According to DFT (PBEsol), a (111) slab of Nb3Sn (niobium-three-tin) (around 7 Å in thickness) has a lattice constant a of 5.897 Å, a mean distance to the nearest neighbour of 2.864 Å and a height between the outermost atoms of 5.452 Å.
At the DFT (PBEsol) level, a Sb_S center (site 2 of 3) in monoclinic Cd5ZnS5Se in P2, #3 (site fraction 1/10) shows a lattice constant a of 5.754 Å, a lattice constant b of 5.756 Å, a lattice constant c of 9.410 Å, a mean distance from the doped site to its 4 nearest neighbours of 2.716 Å and a change in volume per atom of 2.451 %.
According to r2SCAN meta-GGA, CsCl-type LiHg in Pm-3m has a lattice constant a of 3.294 Å. Experiment gives it a = 3.3 Å (cP2).
According to r²SCAN+rVV10, rhombohedral GeSb2Se2Te2 in R3m, #160 has a lattice constant a of 4.125 Å and a lattice constant c of 40.54 Å.
At the DFT (PBEsol) level, a S_P center (site 1 of 4) in rhombohedral In5P4As in R3m, #160 (25% S substitution) shows a lattice constant a of 4.248 Å, a lattice constant c of 51.32 Å, a mean distance from the doped site to its 4 nearest neighbours of 2.610 Å and a change in volume per atom of 3.032 %.
At the r²SCAN+D3(BJ) level, ZrSn3Se8 in P-3m1 shows a lattice constant a of 7.648 Å, a lattice constant c of 6.211 Å, a density of 5.696 g/cm³, a mean distance to the nearest neighbour of 2.707 Å and a mean spacing of the layers of 6.211 Å.
At the r2SCAN meta-GGA level, Mg4SnSiO8 in F-43m shows a lattice constant a of 8.338 Å.
According to DFT (PBE), vanadium incorporated on the Ru sublattice (site 2 of 2) in orthorhombic Ru3IrO8 in Cmmm, #65 (site fraction 1/6) has a lattice constant a of 6.421 Å, a lattice constant b of 6.409 Å, a lattice constant c of 6.211 Å, a mean distance from the doped site to its 6 nearest neighbours of 1.927 Å and a change in volume per atom of -0.659 %.
According to DFT (PBE), a N_O center (next to 1 Ta) in monoclinic Sr4AlTaO8 in C2/m, #12 (6.25% N substitution) has a lattice constant a of 13.32 Å, a lattice constant b of 3.961 Å, a lattice constant c of 7.815 Å, a mean distance from the doped site to its nearest neighbour of 2.044 Å and a change in volume per atom of 0.684 %.
At the DFT (PBEsol) level, Al substituting for Si (site 1 of 3) in Sn2GeSi5 in Cm (5% Al) shows a lattice constant a of 8.101 Å, a lattice constant b of 8.143 Å, a lattice constant c of 5.746 Å, a mean distance from the doped site to its 4 nearest neighbours of 2.508 Å and a change in volume per atom of 0.658 %.
At the DFT (PBE) level, a Cl_O center in rhombohedral CoNiO2 in R-3m, #166 (site fraction 1/14) shows a lattice constant a of 2.967 Å, a lattice constant c of 15.19 Å, a mean distance from the doped site to its 6 nearest neighbours of 2.353 Å and a change in volume per atom of 4.160 %.
According to DFT (PBE), a Sc_Hf center in delta-hafnium(III) nitride (site fraction 1/27) has a lattice constant a of 4.546 Å, a mean distance from the doped site to its 6 nearest neighbours of 2.273 Å and a change in volume per atom of -0.100 %.
At the PBE+D3(BJ) level, monoclinic In6TeSSe4 in Cm, #8 shows a lattice constant a of 16.86 Å, a lattice constant b of 4.052 Å, a lattice constant c of 12.56 Å, a density of 5.446 g/cm³, a mean distance to the nearest neighbour of 2.643 Å and a β of the conventional cell of 124.1 °.
At the DFT (PBE) level, F substituting for O in beta-PbO2 in P42/mnm (1 in 16) shows a lattice constant a of 5.091 Å, a lattice constant c of 3.472 Å, a mean distance from the doped site to its 3 nearest neighbours of 2.375 Å and a change in volume per atom of 1.768 %.
According to DFT (PBE), hexagonal BaPtSb in P-6m2, #187 has a lattice constant a of 4.600 Å, a lattice constant c of 4.973 Å, a density of 8.274 g/cm³, a mean distance to the nearest neighbour of 2.983 Å and a shortest distance between two atoms of 2.656 Å. As measured, it has a = 4.535, c = 4.884 Å.
According to DFT (PBE), a S_Cl center in vacancy-ordered double perovskite caesium hafnium chloride (site fraction 1/24) has a lattice constant a of 10.73 Å, a mean distance from the doped site to its nearest neighbour of 2.490 Å and a change in volume per atom of 0.228 %.